Formula & Symmetry & Case & Functional & Remark & Volume per atom [Å3/atom] & measured \\
\hline
Y2Ni4AlGe3 & P-4m2 & - & HSE06 & - & 15.8 & - \\
SnMg4O5 & I4/mmm & - & r2SCAN & - & 11.2 & - \\
C13H6F4O4Te & P2_12_12_1 & - & rVV10 & - & 11.3 & - \\
Ru6In5P & Immm & - & PET-OMat-S (machine-learned potential) & - & 16.2 & - \\
Nb5Cu2 & I4/mmm & - & r2SCAN & - & 16.4 & - \\
TiCo5 & F-43m & +1.5% (001) biaxial strain & MACE-MPA-0 (machine-learned potential) & - & 12.1 & - \\
BaGa2SnO6 & P4/mmm & - & MACE-MPA-0 (machine-learned potential) & - & 12.2 & - \\
IrCuC4 & Cmmm & - & HISS & - & 10.6 & - \\
Al5InP2As4 & P3m1 & uniaxial strain ∥ [1-100]: +2% & HSE06 & - & 23.1 & - \\
LiAgCu4Ga2S8 & Amm2 & -1% (010) biaxial strain & PET-OMAD-S (machine-learned potential) & - & 18.3 & - \\
alpha-N & Pa-3 & input structure: Pa-3 & r2SCAN+D3(BJ) & doubtful: two programs disagree under rev-vdW-DF2 & 19.7 & - \\
Na2CaHfTe4 & P2/m & -1% biaxial strain in the (010) plane & r2SCAN & - & 30.1 & - \\
ordered Mo0.25W0.75Rh2 & Pm & - & PBEsol & - & 14.0 & - \\
tetragonal Nb5Ge3 & - & 5 GPa & r2SCAN & - & 16.4 & - \\
HfCrPt6 & P4/mmm & - & r2SCAN & - & 15.5 & - \\
InAlS2Se & Cmc2_1 & - & r2SCAN+D3(BJ) & - & 23.3 & - \\
FeTeCl7 & P1 & at 4 GPa & PET-OMat-S+D3(BJ) (machine-learned potential) & - & 23.3 & FeTeCl7 (P1) at ambient pressure: volume 29.35 Å³/atom (diffraction) \\
Y4Si3 & I-43d & at 1.5 GPa & PBEsol & - & 22.9 & - \\
Hf3Zr3RhSb2 & P-62m & - & PET-MAD-S 1.6 (machine-learned potential) & - & 21.4 & - \\
C4H10N2O4 & P212121 & at 8 GPa & PET-MAD-S 1.6+D3(BJ) (machine-learned potential) & - & 6.4 & C4H10N2O4 (P212121) at ambient pressure: volume 8.11 Å³/atom (diffraction) \\
FeCoPd4Ni10 & C2/m & uniaxial strain ∥ [010]: +1% & PET-OMat-S (machine-learned potential) & - & 12.3 & - \\
Sn2Si5C & I-4 & - & PBEsol & - & 19.7 & - \\
Fe2Pt3Ni2 & Cm & -2% biaxial strain in the (010) plane & EAM (force field) & - & 12.1 & - \\
FeAu9Cu2 & P4/mmm & - & EAM (force field) & - & 15.6 & - \\